{"compound": "rhombohedral Sn₂AgIrHf₂", "space_group": "#160", "system": "-0.8% uniaxial strain along [1-100]", "method": "DFT-PBE", "harmonic mean of the directional hole effective masses [m_0]": 0.466}
{"compound": "monoclinic Ga₃InN₄", "space_group": "#8", "system": "+3% biaxial strain in the (100) plane, other dimensions held", "method": "DFT-PBEsol", "mean nearest-neighbour distance [Å]": 2.000, "shortest Ga nearest-neighbour distance [Å]": 1.955, "maximum distance from Ga to its first-shell neighbors [Å]": 2.073}
{"compound": "CuBiTeSe", "space_group": "Pmc21", "method": "DFT-PBEsol", "remark": "doubtful", "DOS near EF (about ±0.2 eV) [states/eV per atom]": 0.211}
{"compound": "Ca2SrTi3O9", "space_group": "Amm2", "system": "-1.5% uniaxial strain along [100]", "method": "DFT-PBEsol", "atomic volume [Å³ per atom]": 11.5}
{"compound": "Bi₅SbS₉", "system": "2D form", "method": "DFT-PBEsol", "calculated Eg (direct) [eV]": 1.053}
{"compound": "cubic AuPdMn₂", "space_group": "#225", "method": "DFT (LDA)", "remark": "not the ground state", "C44 [GPa]": 89.80}
{"compound": "rhombohedral CaMnO₃ (calcium manganate)", "space_group": "#148", "experiment": "CaMnO3 (Pnma): formation enthalpy = -1238 kJ/mol, or -2.566 eV/atom (powder)", "method": "DFT-r2SCAN", "remark": "doubtful: it includes the strain energy of another functional's geometry", "heat of formation [eV atom⁻¹]": -2.58}
{"compound": "tetragonal Al₃P₂As", "space_group": "#119", "method": "GFN1-xTB (tight binding)", "B0 [GPa]": 69}
{"compound": "hexagonal AlTlSiO₄", "space_group": "#173", "method": "HSE06@PBE", "calculated energy band gap [eV]": 5.70}
{"compound": "Mg3Sn5O8", "space_group": "P4mm", "method": "HSEsol", "calculated Eg (direct) [eV]": 2.304}
{"compound": "cubic Ni₄ZrCe", "space_group": "#216", "system": "+3% uniaxial strain along [111]", "method": "LAK", "DOS near EF (about ±0.2 eV) [states/eV per atom]": 1.319}
{"compound": "Pb₂SeS", "system": "2D form", "method": "HSEsol", "calculated Eg (direct) [eV]": 1.814}
{"compound": "cubic Mn₃Pt", "space_group": "#221", "experiment": "ordered moment = 3 μB (Cu3Au type, for Mn, 77 K, atomically ordered)", "method": "rVV10", "remark": "not the ground state", "DOS near EF (about ±0.2 eV) [states/eV per atom]": 1.229, "spin polarisation in the vicinity of the Fermi level [%]": 15.54, "largest single-site spin moment (m_max) [μ_B]": 0.721}
{"compound": "monoclinic Nb₂Cu₂MnO₈", "space_group": "#15", "method": "PBE+U", "atomic volume [Å³ per atom]": 12.1}
{"compound": "rhombohedral BiS₃", "space_group": "#160", "method": "PBE+D4", "DOS near EF (about ±0.2 eV) [states/eV per atom]": 0.546, "avg. Fermi velocity vF [10⁵ m/s]": 3.962}
{"compound": "monoclinic CoCrB₈", "space_group": "#12", "method": "PET-OMat-S (machine-learned potential)", "minimum optical phonon frequency ω_min at the Γ point (imaginary modes negative) [cm-1]": 206.3}
{"compound": "Sb2Ga3N5", "space_group": "R3m", "method": "DFT-PBEsol", "atomic volume [Å³ per atom]": 13.5}
{"compound": "orthorhombic VGeSi", "space_group": "#22", "method": "DFT-PBE", "maximum distance from Ge to its first-shell neighbors [Å]": 2.794}
{"compound": "InGaAlP3", "space_group": "P3m1", "method": "DFT-PBEsol", "harmonic mean of the directional hole effective masses [m_0]": 0.314, "Voigt–Reuss–Hill shear modulus [GPa]": 40.82, "VRH Young's modulus [GPa]": 104.2, "C11 [GPa]": 136.2, "C12 [GPa]": 53.08}
{"compound": "Y2NF2Br", "space_group": "P-6m2", "system": "at 4.5 GPa", "method": "DFT (LDA)", "cell parameter a [Å]": 3.850, "c lattice constant [Å]": 15.06, "density [g/cm3]": 5.320, "mean nearest-neighbour distance [Å]": 2.322, "shortest Y nearest-neighbour distance [Å]": 2.223, "maximum distance from Y to its first-shell neighbors [Å]": 2.277}
{"compound": "tetragonal thallium monosulfide", "space_group": "#140", "system": "at 4 GPa", "experiment": "TlS (I4/mcm) at ambient pressure: volume = 25.76 Å³/atom (diffraction)", "method": "DFT-r2SCAN", "atomic volume [Å³ per atom]": 24.1}
{"compound": "chalcopyrite BeSiAs₂", "space_group": "#122", "method": "MS2", "remark": "doubtful", "electron effective mass [m_0]": 0.32}
{"compound": "zinc-blende ZnS", "space_group": "F-43m", "system": "+2% uniaxial strain along [111]", "experiment": "unstrained ZnS (β, F-43m): band gap = 3.6 eV (0 K)", "method": "HSE06@PBE", "calculated energy band gap [eV]": 3.28}
{"compound": "L12 Ru₃Nb", "system": "-1.6% biaxial strain in the (001) plane", "method": "PBE+D3(BJ)", "DOS near EF (about ±0.2 eV) [states/eV per atom]": 1.092, "avg. Fermi velocity vF [10⁵ m/s]": 4.896, "E(ε) − E(0) [meV atom⁻¹]": 9.121, "half-trace of the in-plane stress tensor (compression negative) [GPa]": -6.722}
{"compound": "zinc-blende mercuric selenide", "space_group": "#216", "experiment": "highest zone-centre phonon = 133 cm⁻¹ (90 K, Raman scattering)", "method": "PBE+D4", "remark": "without LO-TO splitting", "highest Γ-point phonon frequency [cm-1]": 123}
{"compound": "rhombohedral Ta₂LiNaSe₆", "space_group": "#155", "method": "SevenNet-l3i5+D3(BJ) (machine-learned potential)", "remark": "without LO-TO splitting", "highest Γ-point phonon frequency [cm-1]": 298}
{"compound": "GeSn2N4", "space_group": "Pm", "method": "PET-MAD-S 1.6 (machine-learned potential)", "remark": "without LO-TO splitting", "highest Γ-point phonon frequency [cm-1]": 843}
{"compound": "β-Sb2Te3", "space_group": "C2/m", "experiment": "Sb2Te3 (R-3m): volume = 31.97 Å³/atom (302 K, diffraction)", "method": "PBE+D4", "atomic volume [Å³ per atom]": 31.8}
{"compound": "GeC3Si6", "space_group": "Cm", "system": "+1% biaxial strain in the (001) plane", "method": "GFN1-xTB (tight binding)", "atomic volume [Å³ per atom]": 15.6}
{"compound": "monoclinic Pd₅Pt₃Ge₈", "space_group": "#6", "system": "+0.5% biaxial strain in the (100) plane", "method": "DFT-PBE", "cell parameter a [Å]": 5.780, "lattice parameter b [Å]": 3.697, "c lattice constant [Å]": 12.58, "density [g/cm3]": 10.49, "mean nearest-neighbour distance [Å]": 2.515, "shortest Pd nearest-neighbour distance [Å]": 2.509}
{"compound": "LuSe", "space_group": "P63mc", "method": "PET-OMAD-S (machine-learned potential)", "heat of formation [eV atom⁻¹]": -1.17}
{"compound": "monoclinic Ca₄CSI₂", "space_group": "#12", "method": "HSE06@PBE", "calculated Eg (direct) [eV]": 1.789}